Computed values

zinc-blende ZnS
functional: PBEsol
computed band gap: 1.88 eV
observed: band gap 3.6 eV (β, 0 K)

ordered Hf0.5Ti0.5SiC2 [#156], (11-20) slab, 6.5-Å-thick slab
functional: PBE
computed band gap: 0.78 eV

ordered Zr0.25Ti0.75O2 [#121]
functional: LDA
computed band gap: 2.48 eV

Pb3SnO4, 2D sheet
functional: HSE06
computed band gap: 3.18 eV

Hg2TiSe4 [C2]
functional: PBE0
computed band gap: 2.03 eV

rock-salt ScN [Fm-3m], (001) surface, 20.3 Å film
functional: HSE03
computed band gap: 0.72 eV
observed: bulk ScN (rock salt, Fm-3m): band gap 1.2 eV (ARPES)

MoTaC2 [#187], (11-20) slab, 4.4-Å-thick slab
functional: PBEsol
computed band gap: 0.00 eV

ordered AlSe0.5S0.5 [#186]
functional: HSE06
computed band gap: 1.95 eV

Sn2ZrGeO8 [#6]
functional: WC
computed band gap: 1.40 eV

Na2BaS2 [#164], (11-20) slab, 9.1-Å-thick slab
functional: PBE
computed band gap: 2.40 eV

GeBiSbTe4 [#11]
functional: LDA
computed band gap: 0.32 eV
observed: GeBiSbTe4 (trigonal, R-3m): band gap 0.2 eV

SnO2 [P3221]
functional: HSE06@PBE
computed band gap: 3.29 eV
observed: SnO2 (tetragonal): band gap 3.6 eV (bulk value)

Hf2Ge, (101) thin film, ~8 Å thick
functional: PBE
computed band gap: 0.00 eV

ordered TaAs0.5P0.5, (010) thin film, film thickness ca. 8 Å, Miller indices {100} in the underlying tetragonal lattice, Sb substitution at the outermost As positions
functional: LDA
computed band gap: 0.00 eV

CdO [#216], (110) slab, 10.9-Å-thick slab
functional: HSE06
computed band gap: 1.50 eV
observed: bulk CdO (phase not stated): band gap 0.84 eV (indirect)

Sn4CuPd3 [#164], (10-10) slab, 7.1-Å-thick slab
functional: PBE
computed band gap: 0.00 eV